SnHfO$_{4}$ [Cmmm, orthorhombic]
functional: DFT (LDA)
remark: without LO-TO splitting
highest zone-center phonon: 781 cm-1

TiSiC$_{2}$ [P3m1, trigonal]
functional: MACE-MPA-0 (machine-learned potential)
remark: without LO-TO splitting
highest zone-center phonon: 700 cm-1

cubic HfO2 [Fm-3m]
functional: MACE-MPA-0 (machine-learned potential)
remark: without LO-TO splitting
highest zone-center phonon: 575 cm-1
measured: HfO2 (monoclinic, P21/c): highest zone-centre phonon 774 cm⁻¹ (highest Raman-active mode, Raman spectroscopy)

Hg$_{2}$SSe [R3m, rhombohedral]
functional: MACE-MPA-0 (machine-learned potential)
remark: without LO-TO splitting
highest zone-center phonon: 222 cm-1

LiBiCl4 [C2/m]
functional: PET-MAD-S 1.6+D3(BJ) (machine-learned potential)
remark: without LO-TO splitting
highest zone-center phonon: 269 cm-1

InBP$_{2}$ [P-4m2, tetragonal]
functional: PET-OMAD-S (machine-learned potential)
remark: without LO-TO splitting
highest zone-center phonon: 630 cm-1

Sn3SiO8 [Immm]
functional: MACE-MPA-0 (machine-learned potential)
remark: without LO-TO splitting
highest zone-center phonon: 772 cm-1

h-boron nitride
functional: DFT (LDA)
remark: without LO-TO splitting
highest zone-center phonon: 1398 cm-1
measured: highest zone-centre phonon 1366 cm⁻¹ (hexagonal, AA' stacking, Raman spectroscopy)

rubidium tin tribromide (RbSnBr$_{3}$) [Pm-3m, cubic]
functional: DFT-PBE
remark: without LO-TO splitting
highest zone-center phonon: 39 cm-1

SnTiSSe$_{3}$, two-dimensional (2D) nanosheet, uniaxially strained by +2% along a shortest lattice vector, transverse dimensions unchanged
functional: DFT-PBE
remark: without LO-TO splitting
highest zone-center phonon: 323 cm-1

CuBiSeO [P4/nmm, tetragonal]
functional: DFT-PBE
remark: without LO-TO splitting
highest zone-center phonon: 399 cm-1

BaSrO2 [P4/mmm], at 6 GPa
functional: DFT-PBEsol
remark: without LO-TO splitting
highest zone-center phonon: 319 cm-1